Computed values

## merenskyite (palladium ditelluride), P = 0.5 GPa
DFT-PBEsol results
remark: without LO-TO splitting
highest Γ-point phonon frequency: 186 1/cm

## WC-type molybdenum phosphide, P = 4 GPa
DFT-PBEsol results
remark: without LO-TO splitting
highest Γ-point phonon frequency: 423 1/cm
observed: MoP (P-6m2) at ambient pressure: highest zone-centre phonon = 409 cm⁻¹ (single crystal, Raman at room temperature)

## Ni3Si (space group Pm-3m)
DFT (r2SCAN) results
remark: without LO-TO splitting
highest Γ-point phonon frequency: 338 1/cm

## gamma-magnesium orthogermanate, (001) biaxial strain, ε = +1.5%
DFT-PBEsol results
remark: without LO-TO splitting
highest Γ-point phonon frequency: 729 1/cm
observed: unstrained Mg2GeO4 (Fd-3m): highest zone-centre phonon = 777 cm⁻¹ (powder, Raman)

## AlB2-type yttrium diboride (space group #191)
DFT-PBEsol results
remark: without LO-TO splitting
highest Γ-point phonon frequency: 624 1/cm

## ordered Zr0.5Ti0.5N (space group #187)
DFT-PBEsol results
remark: without LO-TO splitting
highest Γ-point phonon frequency: 681 1/cm

## Al2 C2 Hf1 Ti3 (space group #156)
DFT-PBEsol results
remark: without LO-TO splitting
highest Γ-point phonon frequency: 650 1/cm

## N1 Ti1 W1 (space group #31)
DFT (r2SCAN) results
remark: without LO-TO splitting
highest Γ-point phonon frequency: 615 1/cm

## Mg1 S1 Se2 Zn2 (space group #119)
DFT-PBEsol results
remark: without LO-TO splitting
highest Γ-point phonon frequency: 340 1/cm

## Ni3 O2 Pb2 (space group #166)
DFT-PBEsol results
remark: without LO-TO splitting
highest Γ-point phonon frequency: 519 1/cm

## CaF2-type nickel disilicide
GFN1-xTB (tight binding) results
remark: without LO-TO splitting
highest Γ-point phonon frequency: 184 1/cm

## alpha-aluminum trifluoride (space group #167), P = 10 GPa
DFT-PBEsol results
remark: without LO-TO splitting
highest Γ-point phonon frequency: 696 1/cm

## Co2 Sc1 Si2 (space group #139)
PET-OMAD-S (machine-learned potential) results
remark: without LO-TO splitting
highest Γ-point phonon frequency: 493 1/cm

## TaV2CN2 (space group P3m1)
PET-MAD-S 1.6 (machine-learned potential) results
remark: without LO-TO splitting
highest Γ-point phonon frequency: 723 1/cm

## B1 Ge1 Li1 Se4 (space group #82)
PET-OMat-S+D3(BJ) (machine-learned potential) results
remark: without LO-TO splitting
highest Γ-point phonon frequency: 585 1/cm

## B2 Ga1 N2 P1 (space group #156)
DFT-PBEsol results
remark: without LO-TO splitting
highest Γ-point phonon frequency: 1092 1/cm

## ordered AlP0.75As0.25 (space group #160)
DFT-PBEsol results
remark: without LO-TO splitting
highest Γ-point phonon frequency: 454 1/cm

## Ga (space group Cmce), at 5 GPa
DFT (r2SCAN) results
remark: without LO-TO splitting
highest Γ-point phonon frequency: 267 1/cm
observed: Ga (Cmce) at ambient pressure: highest zone-centre phonon = 246 cm⁻¹ (Raman scattering)

## NbCu2Al (space group Fm-3m)
DFT (LDA) results
remark: without LO-TO splitting
highest Γ-point phonon frequency: 276 1/cm

## Hf1 Ni2 Si2 (space group #139)
DFT-PBEsol results
remark: without LO-TO splitting
highest Γ-point phonon frequency: 522 1/cm

## LaAl6 (space group Pm-3m)
MS2 results
remark: without LO-TO splitting
highest Γ-point phonon frequency: 600 1/cm

## 3C-silicon carbide (space group #216), applied [001]–[110] shear of +3.6%
DFT-PBEsol results
remark: without LO-TO splitting
highest Γ-point phonon frequency: 806 1/cm
observed: unstrained SiC (3C (zinc blende), F-43m): highest zone-centre phonon = 797.5 cm⁻¹ (292 K, FTIR reflectance)

## Na1 Sb1 Sr1 (space group #189)
PET-MAD-S 1.6 (machine-learned potential) results
remark: without LO-TO splitting
highest Γ-point phonon frequency: 199 1/cm

## beryllium (space group #194), P = 1.5 GPa
PET-OMAD-S (machine-learned potential) results
remark: without LO-TO splitting
highest Γ-point phonon frequency: 716 1/cm